Crystal	Space group	System	measured	Method	Remark	Result
tetragonal LaTa2Ru3	P4/mmm	-	-	HISS	-	volume 17.8 Å³ per atom
rhombohedral RbK2LaBr6	R3	-1% (0001) biaxial strain	-	WC	-	energy relative to the unstrained cell 0.536 meV/atom; mean in-plane stress, positive in tension -0.212 GPa
orthorhombic PdF4	Fdd2	-	volume = 12.57 Å³/atom (diffraction)	DFT (LDA)	-	volume 11.4 Å³ per atom
K2ScRuO6	Fm-3m	-	-	DFT (PBEsol)	-	Poisson's ratio (Hill average) 0.252; longitudinal speed of sound in a polycrystal 7.748 km/s; transverse speed of sound in a polycrystal 4.459 km/s; elastic Debye temperature 635.5 K
rhombohedral ordered In0.75Al0.25Sb0.5As0.5	R3m	-	-	DFT (r2SCAN)	-	volume 30.3 Å³ per atom
monoclinic ScGaIn2S6	Pm	with the lattice vectors of ScGaBi2S6	-	DFT (r2SCAN)	without LO-TO splitting	highest zone-center phonon 401 cm⁻¹
Ca2LaNbO6	R3	+1% biaxial strain in the (0001) plane	-	DFT (PBEsol)	-	lowest optical phonon at the zone centre (negative if imaginary) 132.8 cm⁻¹; mean electronic relative permittivity 4.545; long-wavelength refractive index (mean over directions) 2.132; birefringence (extraordinary less ordinary index) -0.059
orthorhombic TiWSi4	F222	-	-	hybrid DFT (HSE06)	-	density of states within about 0.2 eV of the Fermi level 0.187 states/eV per atom
monoclinic IBr	P2_1/c	at 4 GPa	-	HSE06+D3(BJ)	-	lowest optical phonon at the zone centre (negative if imaginary) 28.56 cm⁻¹
cubic Ba4Au	Pm-3m	-	-	hybrid DFT (HSE06)	-	lowest optical phonon at the zone centre (negative if imaginary) 37.01 cm⁻¹
SrCdAsI	R-3m	-	-	rVV10	-	formation energy -1.15 eV per atom
AsP3	R3	-	-	DFT (PBEsol)	-	lowest optical phonon at the zone centre (negative if imaginary) 173.3 cm⁻¹; mean lattice thermal conductivity at 300 K 14.44 W/(m K); lattice thermal conductivity across the c axis at 300 K 14.98 W/(m K); lattice thermal conductivity along the c axis at 300 K 13.37 W/(m K); mean lattice thermal conductivity at 300 K with a single isotope of each element 14.44 W/(m K)